DFT results

(100) BiLiSeTe surface (Pmn2₁, #31), 6.7 Å film by r²SCAN => valence band maximum below the vacuum level 5.0 eV
O₆PbV₂ (C2/m, #12) by rev-vdW-DF2 => V/N 14 Å3/atom
MoTaTe₄ (P-6m2, #187), Sb substituting for Mo, 1 in 4 by rev-vdW-DF2 => lattice parameter a 3.699 Å, c-axis lattice parameter 13.62 Å, average of the 6 shortest interatomic distances from the doping site 2.963 Å, change in average atomic volume 3.105 %
CdGeO₆SnZn (R3, #146), neutral Ge vacancy, 40-atom cell by LDA => net μ_spin per cell 4 μ_B, maximum local spin moment 0.538 μ_B
Si₄TaW (C2/m, #12), neutral W vacancy, 36-atom cell, from the pure elements by GGA-PBE => E_f 3.7 eV
ScAlN2 (P-4m2) by LDA => Γ-point frequency of the computational cell's topmost phonon branch 678.2 cm-1, energy of mixing ΔE_mix (reference states: AlN and ScN, both in space group F-43m) 101.0 meV/atom
CrCuS₂ (R3m, #160) by GGA-PBE => maximum local spin moment 2.708 μ_B [expt.: ordered moment = 2.37 μB (for Cr, by neutron diffraction)]
Cl₄Hf (P2/c, #13) by LDA => V/N 24 Å3/atom [expt.: volume = 27.35 Å³/atom (diffraction)]
(010) MoPt2-type Pt₂V surface (Immm, #71), 9.5 Å film by MEAM (force field) => specific surface energy 2.7 J m-2
(010) ordered PtGe₀.₅Si₀.₅ surface (Pmc2₁, #26), 6.1 Å film by GGA-PBE => electronic density of states near the Fermi level (within about 0.2 eV) 0.539 states/eV per atom
zinc-blende SiGe (F-43m), (110) surface, 7.8 Å film, hydrogen-capped by HSE06@PBE => conduction band minimum below the vacuum level 3.1 eV
cubic GeMg₂, In substituting for Ge, 1 in 8 by GGA-PBEsol (remark: doubtful) => net μ_spin per cell 0.331 μ_B, maximum local spin moment 0.036 μ_B
CGe (P3m1, #156), neutral Ge vacancy (site 3 of 5), 30-atom cell, C-rich by GGA-PBEsol => E_f 7.7 eV
Sn4S5Se3 (R3m), neutral Se-on-S antisite (site 1 of 3), 24-atom cell, from the pure elements by GGA-PBEsol => E_f 0.2 eV
BN (P3m1, #156), Zn substituting for B (site 1 of 2), under +1% of biaxial strain in the (0001) plane, 1 in 18 by r²SCAN+rVV10 => theoretical largest E_g near the Fermi energy 3.169 eV, theoretical energy gap between occupied and unoccupied states 0.000 eV [expt.: undoped BN (h-BN, P63/mmc): band gap = 6.1 eV]
ordered Cd₀.₂Hg₀.₈Te (Cm, #8), S substituting for Te (site 4 of 5), 1 in 15 by GGA-PBEsol => lattice parameter a 7.922 Å, b 4.577 Å, c-axis lattice parameter 18.87 Å, average of the 4 shortest interatomic distances from the doping site 2.598 Å, change in average atomic volume -1.954 %
(10-10) wurtzite SZn surface (P6₃mc, #186), 13.1 Å film by GGA-PBEsol => valence band maximum below the vacuum level 6.0 eV [expt.: SZn (phase not stated): ionisation energy = 7.5 eV (photothreshold)]
orthorhombic tridymite (O₂Si) (C222₁, #20), (110) facet, 13.2 Å film by LDA => theoretical direct band gap 1.589 eV [expt.: bulk O2Si (P42/mnm): optical gap = 8.75 eV (single crystal, 290 K, optical absorption threshold)]
CGe₇ (P3m1, #156) by r²SCAN => theoretical band-gap energy 0.0 eV
ordered Mg₀.₅Zn₀.₅O (R-3m, #166), F substituting for O, 1 in 14 by GGA-PBEsol => substitutional energy 1.1 eV
FeMnNiPdPt₄ (Amm2, #38) by MACE-MPA-0 (machine-learned potential) => G_VRH 86.95 GPa, polycrystalline Young's modulus (Hill) 229.7 GPa, Γ-point frequency of the computational cell's topmost phonon branch 215.2 cm-1, energy of mixing ΔE_mix (reference states: MnFePdNi₅ and MnFePdPt₅, both in space group Amm2) -20.36 meV/atom
Cl₆FeGa (R3, #146), nanosheet, 1 layer by LDA (remark: doubtful: the cells may be in different spin or electronic states, so their differences needn't come from the stated change) => valence band maximum below the vacuum level 7.1 eV
TiAl3-type Pd3In (I4/mmm) by PET-OMat-S (machine-learned potential) => E_f -0.5 eV/atom
CdBiO2Br (P21/m) by GGA-PBEsol => theoretical direct band gap 2.772 eV
BInP₂ (P-4m2, #115) by GGA-PBE => lattice parameter a 3.593 Å, c-axis lattice parameter 5.600 Å
(11-20) NbSc surface (P-6m2, #187), 4.6 Å film by GGA-PBE => specific surface energy 1.4 J m-2
As2Se3, neutral Se-on-As antisite in a sheet, 30-atom cell by GGA-PBEsol (remark: doubtful) => valence band maximum below the vacuum level 4.9 eV
Pb5S3SeTe (R3m), (11-20) surface, 8.6 Å film by HSEsol => theoretical band-gap energy 1.7 eV
ordered Ge₂.₅Si₀.₅N₄ (Pm, #6), Bi substituting for Ge (site 2 of 5), 1 in 10 by PBE+D3 (remark: doubtful: the moment doesn't fit the electron count, so bands are partly filled on this k-mesh) => net μ_spin per cell 0.500 μ_B, maximum local spin moment 0.113 μ_B
(001) baddeleyite-type HfO₂ surface, 5.2 Å film by GGA-PBE => mean NN distance 1.992 Å, extent of the slab's atomic coordinates along the surface normal 4.493 Å, shortest interatomic distance d_min 1.981 Å
BrOY (P4/nmm, #129) by SevenNet-0 (machine-learned potential) => V/N 23 Å3/atom
(001) body-centered tetragonal In surface, 13.9 Å film by PBE+rVV10L => electronic density of states near the Fermi level (within about 0.2 eV) 0.459 states/eV per atom